First-principles data

1. K₂CuFeF₆ [P4/mmm]: GGA-PBE lattice parameter a 4.072 Å, lattice parameter c 8.814 Å, crystal density 3.540 g/cc, average nearest-neighbor distance 2.179 Å
2. ordered Hg₀.₅Zn₀.₅S₀.₅Se₀.₅ [R3m]: GGA-PBEsol lattice parameter a 4.033 Å, lattice parameter c 20.28 Å, crystal density 6.575 g/cc, average nearest-neighbor distance 2.442 Å, min. Se–1NN distance 2.433 Å, distance from Se to its farthest first-shell neighbor 2.613 Å
3. ordered Ga₀.₇₅Al₀.₂₅As [Cm], +0.5% biaxial strain in the (001) plane: GGA-PBEsol lattice parameter a 13.35 Å, lattice constant b 4.027 Å, lattice parameter c 6.914 Å, crystal density 4.867 g/cc, average nearest-neighbor distance 2.455 Å, min. Ga–1NN distance 2.452 Å
4. MnFe [P4/mmm], +2.4% uniaxial strain along [001]: GGA-PBEsol (remark: doubtful) lattice parameter a 2.403 Å, lattice parameter c 3.516 Å, crystal density 9.057 g/cc, average nearest-neighbor distance 2.403 Å, min. Fe–1NN distance 2.403 Å, distance from Fe to its farthest first-shell neighbor 2.445 Å
5. WTi₃Si₄ [Pmm2], at 8 GPa: r²SCAN lattice parameter a 2.928 Å, lattice constant b 8.084 Å, lattice parameter c 4.755 Å, crystal density 6.488 g/cc, average nearest-neighbor distance 2.590 Å, min. W–1NN distance 2.575 Å
6. ordered FeS₀.₅Se₀.₅ [P4mm]: PBE+D3(BJ) (remark: doubtful) lattice parameter a 3.609 Å, lattice parameter c 5.086 Å, crystal density 5.582 g/cc, average nearest-neighbor distance 2.186 Å
7. B19 TiPd, +1.5% uniaxial strain along [010]: GGA-PBE lattice parameter a 4.563 Å, lattice constant b 2.841 Å, lattice parameter c 4.882 Å, crystal density 8.096 g/cc, average nearest-neighbor distance 2.738 Å, min. Pd–1NN distance 2.738 Å [measured: TiPd (Pmma): a = 4.55 Å (powder, X-ray diffraction, on the paper's own axes)]
8. PbTiO₂Te [I4mm]: GGA-PBEsol lattice parameter a 3.644 Å, lattice parameter c 13.00 Å, crystal density 7.978 g/cc, average nearest-neighbor distance 2.308 Å, min. Ti–1NN distance 1.981 Å, distance from Ti to its farthest first-shell neighbor 1.981 Å
9. rhombohedral Al₄C₃: GGA-PBE lattice parameter a 3.354 Å, lattice parameter c 25.12 Å, crystal density 2.931 g/cc, average nearest-neighbor distance 1.974 Å, min. C–1NN distance 1.928 Å, distance from C to its farthest first-shell neighbor 2.182 Å [measured: a = 3.329, c = 24.933 Å (D7_1), density = 3 g/cm³ (X-ray density, X-ray diffraction)]
10. Fe₂CoNi [P4mm]: GGA-PBEsol lattice parameter a 2.883 Å, lattice parameter c 15.82 Å, crystal density 8.687 g/cc, average nearest-neighbor distance 2.424 Å
11. ordered Cd₀.₂₅Zn₀.₇₅S [Pm], -0.8% biaxial strain in the (100) plane: GGA-PBEsol lattice parameter a 6.382 Å, lattice constant b 3.821 Å, lattice parameter c 6.669 Å, crystal density 4.460 g/cc, average nearest-neighbor distance 2.334 Å, min. Zn–1NN distance 2.287 Å
12. NaSn₂As₂ [R3̄m], +0.75% biaxial strain in the (0001) plane: r²SCAN lattice parameter a 4.058 Å, lattice parameter c 27.53 Å, crystal density 5.206 g/cc, average nearest-neighbor distance 2.778 Å, min. Sn–1NN distance 2.701 Å, distance from Sn to its farthest first-shell neighbor 2.701 Å [measured: unstrained NaSn2As2 (trigonal layered, SnAs bilayers, R-3m): a = 4.004, c = 27.594 Å (hexagonal setting, powder XRD)]